First-principles data

LaIrPdP2 [P4/nmm]
functional: r2SCAN
computed E_gap: 0.00 eV

Ra3IrO6 [C2/m, no. 12]
functional: HSE06
computed E_gap: 1.94 eV

LiCo(CO3)2 [R-3, no. 148]
functional: HSE06
computed E_gap: 4.24 eV

BaRuV2O8 [P-3, no. 147]
functional: HSE06
computed E_gap: 1.82 eV

CaAgTeF [P4/nmm, no. 129]
functional: HSE06
computed E_gap: 2.17 eV

Gd3AlVS7 [P63, no. 173]
functional: HSE06
computed E_gap: 2.40 eV

C17H17ClN2O [P-1, no. 2]
functional: HSE06
computed E_gap: 3.66 eV

Ba5In2Ga [Pbam]
functional: r2SCAN
computed E_gap: 0.00 eV

K2Mg3GeAs4 [C222, no. 21]
functional: r2SCAN+rVV10
computed E_gap: 0.76 eV

C4H7LiO2 [P21/c, no. 14]
functional: HSE06
computed E_gap: 7.00 eV

LiAgMoCl6 [P-31c, no. 163]
functional: r2SCAN+U
computed E_gap: 0.50 eV

PbPuTiO6 [P-31c, no. 163]
functional: HSE06
computed E_gap: 2.00 eV

WPt12In3 [P4/mmm, no. 123]
functional: r2SCAN
computed E_gap: 0.00 eV

VSbO4 [P21/c]
functional: HSE06
computed E_gap: 2.56 eV

Cu6GaO8 [Fm-3m, no. 225]
functional: HSE06
computed E_gap: 1.23 eV

Rb5AuSb2 [R-3m, no. 166]
functional: HSE06
computed E_gap: 1.43 eV

Rb2CeNd2Se6 [C2/m]
functional: HSE06
remark: 4f levels left out
computed E_gap: 2.12 eV

LaPdSb [P63mc]
functional: HSE06
computed E_gap: 0.00 eV

SrLaBi [I4/mmm, no. 139]
functional: r2SCAN+rVV10
computed E_gap: 0.00 eV

cadmium gallate spinel
functional: r2SCAN
computed E_gap: 2.35 eV
expt.: band gap = 3.5 eV (powder, diffuse reflectance)

CaYbAg2Bi2 [P3m1, no. 156]
functional: HSE06
computed E_gap: 0.08 eV

Na2GaPuBr6 [R3, no. 146]
functional: r2SCAN+U
computed E_gap: 1.80 eV

Rb2MoBrCl6 [P1, no. 1]
functional: HSE06
computed E_gap: 1.05 eV

Zr2Cr4Zn3N3 [C2/c]
functional: r2SCAN
computed E_gap: 0.00 eV

NaBa2TcN4 [Pmmn, no. 59]
functional: HSE06
computed E_gap: 2.25 eV

TlNiSbCl6 [P312]
functional: HSE06
computed E_gap: 3.12 eV

CaTiF5 [C2/c, no. 15]
functional: HSE06
computed E_gap: 3.33 eV

RbHIF7 [P-1, no. 2]
functional: HSE06
computed E_gap: 6.47 eV

KGdMgSe3 [Cmcm]
functional: HSE06
computed E_gap: 3.24 eV

Dy3S4 [I-43d]
functional: HSE06
remark: 4f levels left out
computed E_gap: 0.00 eV

Ba2SnGe [Amm2, no. 38]
functional: r2SCAN
computed E_gap: 0.00 eV

Ba2Cu3MgF14 [P-1, no. 2]
functional: HSE06
computed E_gap: 1.95 eV